Al2BaO4 in P6_322; r²SCAN+SOC; r2SCAN gap with the coupling 4.54 eV; vs experimental value: Al2BaO4 (P63): optical gap = 6.5 eV (roughly, at 10 K, by ultraviolet excitation spectroscopy, on a powder)
K3MgBr5 in I4/mcm; r²SCAN+SOC; r2SCAN gap with the coupling 4.28 eV
BiCaLaO6Sr in Pc; r²SCAN+SOC; r2SCAN gap with the coupling 2.95 eV
AuBr6InTl2 in P1; r²SCAN+SOC; r2SCAN gap with the coupling 2.16 eV
Cs4P2Zn in R-3m; r²SCAN+SOC; r2SCAN gap with the coupling 1.26 eV
BaCs2I4 in C2/m; r²SCAN+SOC; r2SCAN gap with the coupling 3.51 eV
Bi2K3ScTe6 in C2/m; r²SCAN+SOC; r2SCAN gap with the coupling 1.20 eV
H4MgN12P6 in Cmce; r²SCAN+SOC; r2SCAN gap with the coupling 4.73 eV
B5KO9Pb in P2_1/c; r²SCAN+SOC; r2SCAN gap with the coupling 4.52 eV
C13H10N2O4 in P-1; r²SCAN+SOC; r2SCAN gap with the coupling 2.43 eV
Mn2O8Zn in P-3; r²SCAN+SOC; r2SCAN gap with the coupling 1.80 eV
CuLaSe2 in P2_1/c; r²SCAN+SOC; r2SCAN gap with the coupling 1.17 eV